Computed values

[MACE-MPA-0+D3(BJ) (machine-learned potential)] ordered GaP₀.₅As₀.₅ in P3m1, (0001) in-plane biaxial strain of +2.4%, no out-of-plane cell relaxation (remark: without LO-TO splitting): ω_max(Γ) = 322 cm^-1
[GFN1-xTB (tight binding)] zinc-blende Si₀.₅Ge₀.₅, ε_biax = -0.5% in the (001) plane: strain energy Es = 0.419 meV/atom, mean in-plane normal stress in the tension-positive convention = -0.582 GPa
[DFT-PBE] B2 RuAl in Pm-3m, at 6 GPa: calculated VBM–CBM gap = 0.00 eV; vs measured: RuAl (Pm-3m) at ambient pressure: band gap 0 eV (metallic, no gap)
[PET-OMat-S (machine-learned potential)] Cd3 Hg3 Mg1 Te7 in R3m: Hill-averaged shear modulus GH = 13.21 GPa, modulus of elasticity (Hill average) = 34.99 GPa, elastic constant C11 = 55.11 GPa, elastic constant C12 = 24.83 GPa, elastic constant C13 = 20.38 GPa, elastic constant C33 = 58.17 GPa
[DFT (LDA)] Br4 Cs6 O1 in R3̄c: formation energy from the elements = -2.03 eV atom⁻¹
[DFT-PBE] Ge2SiN4 in Cc, +2.4% shear strain between [100] and [010]: calculated lowest direct band-gap energy E_dir = 2.394 eV
[DFT-PBE] rhombohedral antimony, [11̄00] axis strained uniaxially by -1.5%: average transverse strain = 0.528 %
[DFT-PBEsol] L10 PdZn in P4/mmm, +1.6% uniaxial strain along [001]: average volume per atom = 13.8 Å^3/atom; vs measured: unstrained PdZn (P4/mmm): volume 14.06 Å³/atom (diffraction)
[PET-OMAD-S (machine-learned potential)] Hg1 Pd2 Ti1 in Fm3̄m (remark: without LO-TO splitting): ω_max(Γ) = 170 cm^-1
[DFT-PBE] InAl4P3As2 in R3m, +1.6% biaxial strain in the (0001) plane: hole effective mass mh* harmonically averaged over directions = 0.287 m_e, strain energy Es = 5.575 meV/atom, mean in-plane normal stress in the tension-positive convention = 2.393 GPa
[CHGNet 0.3.0 (machine-learned potential)] In3GaSe4 in I-42m, +1% biaxial strain in the (001) plane, other dimensions held: lowest optical phonon frequency at Γ (imaginary shown as negative) = -64.68 cm^-1
[GW (G0W0@PBE)] Mo1 S3 Te1 W1 in P3m1, shear strain of +2.25% between the [11̄00] and [0001] directions: calculated VBM–CBM gap = 0.94 eV
[WC] TaNbAsP in Imm2, +2% biaxial strain in the (001) plane: mean density of states in a window of roughly ±0.2 eV centred on EF = 0.176 states/eV per atom
[PET-MAD-S 1.6 (machine-learned potential)] Al1 In3 N6 Sc2 in Fmmm, ordered Fmmm structure with 67% unlike-atom pairs: average volume per atom = 11.5 Å^3/atom
[PET-OMat-S (machine-learned potential)] corundum-type Ti2O3 in R-3c, +1% biaxial strain in the (0001) plane: average volume per atom = 10.7 Å^3/atom; vs measured: unstrained Ti2O3 (R-3c): volume 10.53 Å³/atom (diffraction)
[PET-OMAD-S (machine-learned potential)] Pt1 Si1 Ti1 in Pnma, ε_biax = +0.8% in the (001) plane: average volume per atom = 14.7 Å^3/atom
[DFT-r2SCAN] B2 In1 Sb3 in P3m1: mean density of states in a window of roughly ±0.4 eV centred on EF = 0.334 states/eV per atom
[PBE+D3(BJ)] ordered InTe₀.₅Se₀.₅ in Cm, [100] axis strained uniaxially by -0.8% (remark: doubtful: the gap is so narrow that the bands may be inverted): effective mass of electrons = 0.06 m_e
[r²SCAN+D3(BJ)] MoTe2 in P21/m: average volume per atom = 25.7 Å^3/atom; vs measured: MoTe2 (P63/mmc): volume 24.96 Å³/atom (diffraction)
[PBE+U] SrV2O4 in Cmc21: length of lattice vector a = 8.255 Å, cell parameter along the b axis = 19.43 Å, unit cell dimension c = 5.405 Å
[DFT-PBEsol] C5 Si4 Zr1 in I4̄: hole effective mass mh* harmonically averaged over directions = 1.294 m_e
[TPSS] ordered Zr₀.₅Hf₀.₅C in Pmmn (remark: doubtful: it includes the strain energy of another functional's geometry): formation energy from the elements = -1.08 eV atom⁻¹
[DFT-PBEsol] BST50 in Fm3̄m: average volume per atom = 12.2 Å^3/atom
[rVV10] VMoSTe3 in P3m1, on the lattice of WMoSTe3: magnetization M = 0.15 μB per atom
[RPBE] monoclinic Li₂MnO₃, [100] axis strained uniaxially by +0.75% (remark: not the ground state): maximum local spin moment = 2.661 Bohr magnetons; vs measured: unstrained Li2MnO3 (C2/m): ordered moment 2.345 μB (for Mn, 6 K, neutron powder diffraction)
[DFT-PBEsol] ordered Zr₀.₅Ti₀.₅O₂ in C2/m, [010] axis strained uniaxially by +2.4%: average volume per atom = 13.4 Å^3/atom
[DFT-PBEsol] ZrSSe in P3m1 (remark: doubtful: it includes the strain energy of another functional's geometry): formation energy from the elements = -1.52 eV atom⁻¹
[HSEsol] Au1 Cr4 In1 Te8 in F4̄3m: maximum local spin moment = 3.199 Bohr magnetons
[DFT-PBEsol] La1 Ni2 P2 in I4/mmm: ρλ along the c-axis = 12.50 10⁻¹⁶ Ω m²
[DFT-PBE] Al1 As1 Ga1 Sb1 in Pmm2: lowest optical phonon frequency at Γ (imaginary shown as negative) = 67.10 cm^-1
[DFT-PBEsol] MgCdSn2O6 in R3: calculated lowest direct band-gap energy E_dir = 1.627 eV
[DFT-PBE] Cu12 Sb1 Sn3 in Pmm2, ε_biax = -0.75% in the (001) plane: average volume per atom = 14.7 Å^3/atom